Calculated properties

According to GGA-PBE, Cs₄Cu₆Te₅ (space group P31m, No. 157) (ε_biax = +0.8% in the (11-20) plane) has an out-of-plane strain ε_⊥ for the (11-20) orientation of -1.152 %.

At the HSE06@PBE level, cubic SrCl₂ (+0.75% shear, axes [110] and [001]) shows a calculated E_g^dir of 6.814 eV. As measured, unstrained SrCl2 (Fm-3m) has a band gap of 7.5 eV.

According to GW (G0W0@PBE), marcasite-type FeSe₂ has a calculated E_g^dir of 0.941 eV.

According to GGA-PBE, zinc-blende ZnSe (space group F-43m, No. 216) (remark: doubtful) has a mean high-frequency relative permittivity of 7.385. In experiments on it, the electronic permittivity is 5.9.

At the MACE-MPA-0 (machine-learned potential) level, In2O3 (space group P-3m1) shows an E_form of -1.58 eV/atom. In experiments on In2O3 (C-M2O3 type, Ia-3), the formation enthalpy is -926 kJ/mol, or -1.92 eV/atom (298 K).

At the PET-OMat-S (machine-learned potential) level, CaLaPd4Ge4 (space group C2/m) (-1.5% uniaxial strain along [010]) shows a volume of 19.5 Å³ per atom.

According to MACE-MPA-0 (machine-learned potential), Pb₃Zn₃S₅Se (space group P3m1, No. 156) has a volume of 27.3 Å³ per atom.

According to WC, PtNi₃Zn₄ (space group R3, No. 146) has a calculated band gap of 0.00 eV.